DFT results

## rhombohedral ordered CdTe0.25S0.75 (R3m)
HSE06 hybrid DFT results
calculated band-gap energy: 0.66 eV

## cubic CaS (F-43m)
HSE06 hybrid DFT results
calculated band-gap energy: 4.64 eV
observed: CaS (Fm-3m): band gap = 4.4 eV

## monoclinic Cu2Te (C2/m)
HSE06 hybrid DFT results
calculated band-gap energy: 0.00 eV
observed: Cu2Te (phase not stated): optical gap = 1.08 eV

## cubic Ba2LuSbO6 (Fm-3m)
HSE06 hybrid DFT results
calculated band-gap energy: 5.35 eV

## ilmenite MgTiO3
DD-r2SCANH results
calculated band-gap energy: 6.18 eV
observed: band gap = 3.7 eV (geikielite)

## CaLa4Si3O13 (P63)
r2SCAN meta-GGA results
calculated band-gap energy: 5.26 eV

## triclinic Bi(N3)3 (P-1)
r2SCAN+D4 results
calculated band-gap energy: 2.53 eV

## BaGe6N8 (Imm2)
r2SCAN meta-GGA results
calculated band-gap energy: 3.44 eV

## Ag2SnTeS2 (Cmc21)
HSE06+D3 results
calculated band-gap energy: 1.23 eV

## Sc2Se2S (Fddd)
r2SCAN meta-GGA results
calculated band-gap energy: 1.04 eV

## wurtzite GaN (P63mc)
DD-RSH-CAM with spin-orbit coupling results
calculated band-gap energy: 3.58 eV
observed: band gap = 3.34 eV

## orthorhombic La3BiO6 (Ibca)
HSE06 hybrid DFT results
calculated band-gap energy: 4.04 eV

## orthorhombic GaSiAs (Imm2)
DD-RSH-CAM with spin-orbit coupling results
calculated band-gap energy: 1.39 eV

## half-Heusler NbCoSb (F-43m)
r2SCAN meta-GGA results
calculated band-gap energy: 0.00 eV

## Cs3P7 (P41)
HSE06 hybrid DFT results
calculated band-gap energy: 3.10 eV

## Ca2WO5 (P21/c)
HSE06 hybrid DFT results
calculated band-gap energy: 4.37 eV

## monoclinic NdSBr (P21/c)
HSE06 hybrid DFT results
remark: 4f levels left out
calculated band-gap energy: 3.50 eV

## rhombohedral Sc7NCl12 (R-3)
r2SCAN meta-GGA results
calculated band-gap energy: 0.00 eV

## monoclinic Ba3Si2As4 (C2/c)
HSE06 hybrid DFT results
calculated band-gap energy: 1.35 eV

## monoclinic Na2Ti6O13 (C2/m)
r2SCANh results
calculated band-gap energy: 4.38 eV
observed: band gap = 3.5 eV (powder)

## hexagonal ZrTaPt6 (P63/mmc)
r2SCAN meta-GGA results
calculated band-gap energy: 0.00 eV

## Sr2F5 (R3m)
HSE06 hybrid DFT results
calculated band-gap energy: 2.51 eV

## wurtz-stannite Cu2CdSiS4
an optimally tuned hybrid with spin-orbit coupling results
calculated band-gap energy: 2.65 eV
observed: band gap = 2.45 eV (orthorhombic)

## cubic Pb2ZrTiO6 (Fm-3m)
DD-r2SCANH with spin-orbit coupling results
calculated band-gap energy: 3.51 eV